HSE06 gives Te substituting for As (site 4 of 4) in Ga3Al3P2As4 (Pm) (1 in 8) a theoretical max. energy gap near EF of 1.669 eV and a theoretical HOMO-LUMO energy gap ΔEHL of 0.000 eV. HSE06 gives La2NiPtO6 (P21/c) a theoretical max. energy gap near EF of 3.406 eV, a theoretical HOMO-LUMO energy gap ΔEHL of 3.406 eV and a largest on-site spin moment of 1.718 μ_B. GW (G0W0 from r²SCAN) gives Sc-site Pb in K3ScCl6 (R-3) (1 of 4 replaced) a theoretical max. energy gap near EF of 4.042 eV and a theoretical HOMO-LUMO energy gap ΔEHL of 2.223 eV. HISS predicts that chalcopyrite MgSiAs2 (I-42d) has a theoretical max. energy gap near EF of 2.062 eV and a theoretical HOMO-LUMO energy gap ΔEHL of 2.062 eV. As measured, it has a band gap of 1.83 eV. r²SCAN gives Mg substituting for Bi in a sheet of BiSb3S3Te3 (1 in 4) (remark: doubtful: this method may have relaxed the cell to another structure than the given one) a theoretical max. energy gap near EF of 0.978 eV and a theoretical HOMO-LUMO energy gap ΔEHL of 0.000 eV. HSE06 predicts that Cd-site Cu in ilmenite CdSnO3 (R-3) (1 of 8 replaced) (remark: doubtful) has a theoretical max. energy gap near EF of 2.559 eV. Experimentally, undoped CdSnO3 (ilmenite, R-3) has a band gap of 3.07 eV. HSE06 gives InGaN2 (Cc) a theoretical max. energy gap near EF of 1.637 eV and a theoretical HOMO-LUMO energy gap ΔEHL of 1.637 eV. Experimentally, In0.5Ga0.5N (alloy, wurtzite, P63mc) has a band gap of 1.75 eV (film, 295 K, optical absorption). GW (G0W0 from r²SCAN) gives Zn-site Ag (site 2 of 2) in MgZn4O5 (Immm) (1 of 20 replaced) a theoretical max. energy gap near EF of 1.734 eV and a theoretical HOMO-LUMO energy gap ΔEHL of 1.734 eV. Measurements on Zn0.8Mg0.2O (alloy, wurtzite, P63mc) find an optical gap of 3.75 eV (film, 300 K, nominal composition, Mg fraction 0.1725 by EDX, Tauc plot of absorption).